Simulation summary

When tetragonal ordered Sn0.2Si0.3Ge0.5 in I-4m2 is calculated with PBE, the V/N is 25.1 Å³/atom.

In experiments on unstrained LaAlO3 (R-3c), the band gap is 5.6 eV (single crystal, optical measurement). When cubic lanthanum aluminate (+3% uniaxial strain along [111]) is calculated with HSE06@PBE, the theoretical band-gap energy is 5.07 eV.

When tetragonal Ge2CO2 in I-4m2 (-3% biaxial strain in the (001) plane) is calculated with LDA, the strain-induced change in total energy is 21.12 meV atom⁻¹ and the average in-plane stress (tensile positive) is -10.17 GPa.

When Tb5Co2Al in I4/mcm is calculated with PBE, the length of lattice vector a is 11.16 angstrom and the lattice parameter c is 6.090 angstrom.

We ran PET-OMat-S (machine-learned potential) on trigonal CdZn5S5Se in P3m1 and found that its V/N is 21.7 Å³/atom.

When cubic niobium monoxide in Pm-3m (+2% biaxial strain in the (001) plane, other dimensions held) is calculated with MACE-MPA-0 (machine-learned potential) (remark: without LO-TO splitting), the highest phonon wavenumber at q = 0 (without LO–TO splitting) is 435 1/cm.

We ran PBEsol+D3(BJ) on orthorhombic ordered Sn0.5Si0.5O2 in Cmmm (-1% biaxial strain in the (001) plane) and found that its theoretical lowest direct bandgap is 2.268 eV.

We ran GFN1-xTB (tight binding) on tetragonal ordered Ge0.1Si0.9 in I-4m2 (+0.8% uniaxial strain along [100]) and found that its me* is 0.36 m₀.